- phosphorus oxynitride (PON) [C2/m, #12]: r²SCAN+rVV10 mean atomic volume 14.6 Å³ per atom
- BeSiO3 [Cmme, #67]: r²SCAN mean atomic volume 11.5 Å³ per atom
- Pd3Sb [Pmmn, #59]: r²SCAN mean atomic volume 16.2 Å³ per atom
- 2H-YCuO2 [P6_3/mmc, #194]: GGA-PBE mean atomic volume 15.6 Å³ per atom
- LiMn2F6 [C2]: r²SCAN mean atomic volume 11.2 Å³ per atom
- Cu2TcO3 [C2/m, #12]: r²SCAN mean atomic volume 12.0 Å³ per atom
- Tl2Ag2SnTe4 [P2/c, #13]: r²SCAN+rVV10 mean atomic volume 31.7 Å³ per atom
- K3Au3P2 [R-3m, #166]: r²SCAN+rVV10 mean atomic volume 25.9 Å³ per atom
- Na2CuBe3P3 [Cm, #8]: r²SCAN+rVV10 mean atomic volume 14.7 Å³ per atom
- Sr3Mn2ZnP4 [P3m1, #156]: r²SCAN+rVV10 mean atomic volume 23.8 Å³ per atom
- IrTeBr [Pmn2_1, #31]: r²SCAN+rVV10 mean atomic volume 24.9 Å³ per atom
- chromium(II) sulfide (CrS) [R-3, #148]: r²SCAN+rVV10 mean atomic volume 19.0 Å³ per atom; vs lab value: CrS (P63/mmc): volume 14.81 Å³/atom (diffraction)
- Ba2Ca3Si7 [P-62m]: r²SCAN mean atomic volume 24.7 Å³ per atom
- Ca2Y2P3 [R-3m, #166]: r²SCAN+rVV10 mean atomic volume 27.4 Å³ per atom
- Mg2CrRuO6 [R3, #146]: r²SCAN+U mean atomic volume 10.3 Å³ per atom
- yttrium platinum antimonide (YPtSb) [P6_3mc, #186]: r²SCAN mean atomic volume 22.5 Å³ per atom; vs lab value: YPtSb (F-43m): volume 23.05 Å³/atom (diffraction)
- ordered BaHf0.25Ti0.75O3 [R-3m, #166]: r²SCANh mean atomic volume 13.9 Å³ per atom
- SrSm2Se4 [I-42d, #122]: r²SCAN+rVV10 mean atomic volume 25.4 Å³ per atom
- Ba(IO3)2 [C2/c]: GGA-PBE mean atomic volume 19.8 Å³ per atom
- Cs2TlGaF6 [Fm-3m, #225]: r²SCAN mean atomic volume 19.3 Å³ per atom
- RbAu(IO3)4 [C2, #5]: GGA-PBE mean atomic volume 18.5 Å³ per atom; vs lab value: volume 16.34 Å³/atom (293 K, diffraction)
- Ac2CuTl [P4/mmm, #123]: GGA-PBEsol mean atomic volume 29.4 Å³ per atom
- Cu2NiO4 [P2/m, #10]: r²SCAN mean atomic volume 11.2 Å³ per atom
- KNaPdC2 [P2_1/m, #11]: r²SCAN mean atomic volume 20.8 Å³ per atom
- La3Sn2Si [Pnma, #62]: r²SCAN mean atomic volume 30.1 Å³ per atom
- V3AsCl3 [R-3m, #166]: r²SCAN+rVV10 mean atomic volume 19.4 Å³ per atom
- GdBeGa [P-6m2, #187]: r²SCAN mean atomic volume 18.8 Å³ per atom
- LiEuO2 [Pnma]: r²SCAN mean atomic volume 13.1 Å³ per atom
- Cs2AuBi [Cmcm, #63]: r²SCAN mean atomic volume 44.6 Å³ per atom
- NaTiSi2O6 pyroxene [C2/c, #15]: GGA-PBE mean atomic volume 11.2 Å³ per atom; vs lab value: volume 10.93 Å³/atom (220 K, diffraction)
- NaNiGaF6 [R3, #146]: r²SCAN+U mean atomic volume 12.2 Å³ per atom
- Li5Sr [P6/mmm, #191]: r²SCAN mean atomic volume 27.5 Å³ per atom